At the rev-vdW-DF2 level, CrTe3 (space group P21/m) shows a net moment of 0.46 μB/atom.
According to rVV10, PtSe₈Sn₂V (space group P3m1) has a net moment of 0.10 μB/atom.
According to optB86b-vdW, ZrCo5 (space group F-43m) has a net moment of 1.08 μB/atom.
According to MS1, C₆Cs₂LiN₆Os (space group Fm3̄m) has a net moment of 0.06 μB/atom.
At the WC level, NbMn2Ga (space group Fm-3m) (on the lattice of MoMn2Ga) shows a net moment of 0.50 μB/atom.
At the DFT (PBEsol) level, LuPrSe₃ (space group Cmcm) shows a net moment of 0.40 μB/atom.
According to r2SCAN meta-GGA, BaFeHO₂ (space group P4/mmm) (parallel spin alignment) has a net moment of 0.82 μB/atom.
At the WC level, Au₆CuV (space group P4/mmm) shows a net moment of 0.00 μB/atom.
According to PBEsol+SOC, AsSU (space group P4/nmm) (remark: doubtful) has a net moment of 0.52 μB/atom. Experimentally, it has a saturation moment per atom of 0.39 μB (4.2 K, spontaneous moment from easy-axis magnetisation).
At the MS-B86bl level, Al₆OsReU₄ (space group P3̄m1) shows a net moment of 0.75 μB/atom.
According to DFT-LDA, Co₂Ni₃Pd₂ (space group Cm) has a net moment of 0.89 μB/atom.
According to DFT (PBEsol), Ba₆Ni₅O₁₅ (space group R32) has a net moment of 0.08 μB/atom.
According to DFT (PBEsol), Cu₂Ge₂U (space group I4/mmm) has a net moment of 0.50 μB/atom. As measured, it has a saturation moment per atom of 0.348 μB (single crystal, 2 K, SQUID magnetometry).
According to r2SCAN meta-GGA, Sr2NiWO6 (space group I4/m) (-2% uniaxial strain along [001]) has a net moment of 0.20 μB/atom.
According to HSE06 hybrid DFT, Al₃Np (space group Pm3̄m) (+3% [110] uniaxial strain) (remark: not the ground state) has a net moment of 1.01 μB/atom.
At the PBEsol+SOC level, AgCl₆KRu (space group P312) shows a net moment of 0.22 μB/atom.